Computed values

| Compound | Symmetry | Case | expt. | Functional | Remark | Result |
|---|---|---|---|---|---|---|
| titanium (Ti) | - | film with its surfaces parallel to the (10$\bar{1}$0) planes, about 13 Å thick, with Ag for the outermost Ti | - | PBE | - | net moment 0.21 μB/atom |
| Mg$_4$Ge$_2$SnSiN$_8$ | P1 | - | - | PET-OMAD-S (machine-learned potential) | - | bulk modulus 147 GPa |
| H4CoO2Cl2 | C2/m | - | ordered moment = 3.3 μB (single crystal, for Co, neutron diffraction) | WC | - | largest spin moment on one atom 2.490 μB |
| Al$_2$GaSb$_2$As | P3m1 | neutral As antisite on the Al site (As$_\text{Al}$) (next to 1 As and 3 Sb), 24-atom cell | - | PBE | - | mean outward shift of the defect site's first shell of neighbours 0.123 Å; largest shift of a host atom 0.166 Å |
| Al$_4$P$_3$Sb | Amm2 | neutral P-site vacancy (V$_\text{P}$) (site 1 of 2), 32-atom cell | - | r²SCAN | doubtful: the moment doesn't fit the electron count, so bands are partly filled on this k-mesh | net spin moment of the cell 0.848 μB; largest spin moment on one atom 0.062 μB |
| CaSrO4 | I422 | (100) surface, 12.1 Å film | - | r²SCAN+D3(BJ) | - | surface energy 1.27 J/m2 |
| Zr$_2$O$_2$STe | P2$_1$ | - | - | LDA | - | hole mass (harmonic mean over directions) 0.583 m_e; shear modulus (Hill average) 42.51 GPa; Young's modulus (Hill average) 115.2 GPa |
| Al5AsSbP3 | Pm | - | - | PET-OMAD-S (machine-learned potential) | - | energy of formation -0.42 eV/atom |
| Al$_2$Zn$_3$Pt$_3$ | Pm | - | - | PBEsol | - | density of states within about 0.4 eV of the Fermi level 0.290 states/eV per atom |
| Heusler AlRu$_2$Ti | - | Ga-for-Al substitution (Ga$_\text{Al}$), 1 in 8 | - | r²SCAN+rVV10 | doubtful | density of states within about 0.4 eV of the Fermi level 0.709 states/eV per atom |
| MoNbS$_4$ | R3m | neutral S-site vacancy (V$_\text{S}$) (site 3 of 4), 24-atom cell | - | GFN1-xTB (tight binding) | - | density of states within about 0.4 eV of the Fermi level 0.589 states/eV per atom |
| PdNi$_3$Ge$_2$Si$_2$ | Pm | - | - | RPBE | - | density of states within about 0.4 eV of the Fermi level 0.340 states/eV per atom; energy of mixing from Ni2GeSi and Pd2GeSi in the Pmc21 structure 17.83 meV/atom |
| GaAl$_2$InSc$_4$N$_8$ | P2/m | - | - | r²SCAN | doubtful: the cell and its end members may not have kept one structure | energy of mixing from Sc4InAl3N8 and Sc4InGa3N8 in the P2/m structure 0.788 meV/atom |
| Mg4ZrTiO8 | C2/m | neutral O vacancy (next to 3 Mg and 1 Ti), 28-atom cell, from the pure elements | - | WC | doubtful: it includes the strain energy of another functional's geometry | defect formation energy 6.46 eV |
| Zn$_3$S$_2$Se | P3m1 | Bi-for-Se substitution (Bi$_\text{Se}$) (site 1 of 2), 1 in 8 | - | r²SCAN | doubtful: the moment doesn't fit the electron count, so bands are partly filled on this k-mesh | net spin moment of the cell 0.556 μB; largest spin moment on one atom 0.098 μB |
| V$_2$W$_2$S$_5$Te$_3$ | Cm | - | - | PBE+D3(BJ) | - | volume 19.3 Å³/atom |